Calculated properties

* NbHfO4 in Cmmm, orthorhombic, in the NbTiO4 lattice: GGA-PBE lowest optical phonon at the zone centre (negative if imaginary) -95.65 cm⁻¹
* K2VNbO6 in Pm, monoclinic: GGA-PBEsol (remark: without LO-TO splitting) highest zone-center phonon frequency 908 cm⁻¹
* Na4TeO5 in P-1, -3.6% biaxial strain in the (100) plane: PET-OMat-S+D3(BJ) (machine-learned potential) energy relative to the unstrained cell 16.00 meV/atom, mean in-plane stress, positive in tension -6.214 GPa
* Ba2LaRuO6 in C2/m, monoclinic, at p = 5 GPa: WC largest spin moment on one atom 1.510 μB [experiment: Ba2LaRuO6 (C2/m) at ambient pressure: ordered moment 1.96 μB (for Ru, give or take 0.1, by neutron diffraction)]
* Cs2LiBiBr6 in Fm-3m, cubic, [111] axis strained uniaxially by +1%: PBE+D3 (remark: doubtful) hole mass (harmonic mean over directions) 1.175 m_e
* CoPd2Ni in Cm: GGA-PBE volume 13.3 Å³ per atom
* ordered In0.5Ga0.5P0.5As0.5 in Pm, monoclinic: HSE06@PBE calculated smallest direct gap 1.038 eV
* Ba2TiRuO6 in P4/mmm, tetragonal: CHGNet 0.3.0 (machine-learned potential) volume 13.2 Å³ per atom
* Ti6AlSiC4 in P-6m2, -1.5% biaxial strain in the (0001) plane: GGA-PBEsol volume 11.8 Å³ per atom
* ordered Hf0.5Ti0.5SnO4 in P3m1, trigonal: GGA-PBEsol mean electron effective mass 5.42 electron masses
* WZn3 in Pm-3m, cubic: SevenNet-0 (machine-learned potential) volume 14.5 Å³ per atom
* ordered Ti0.5Zr0.5N in P-6m2, hexagonal: GGA-PBEsol formation energy -1.81 eV per atom
* W2V5N7 in P-6m2, hexagonal: r²SCAN density of states within about 0.4 eV of the Fermi level 0.337 states/eV per atom
* Mo5B2Si in I4/mcm, at 10 GPa: PET-OMat-S (machine-learned potential) volume 12.2 Å³ per atom [experiment: Mo5B2Si (I4/mcm) at ambient pressure: volume 12.46 Å³/atom (diffraction)]
* ordered Ta0.25Nb0.75Si0.75Ge0.25 in Pm, monoclinic, [001] axis strained uniaxially by +2.4%: GGA-PBEsol density of states within about 0.2 eV of the Fermi level 0.501 states/eV per atom, energy relative to the unstrained cell 3.404 meV/atom, uniaxial stress, positive in tension 1.366 GPa
* WSSe, sheet: HSE06@PBE (remark: doubtful) electron affinity 3.01 eV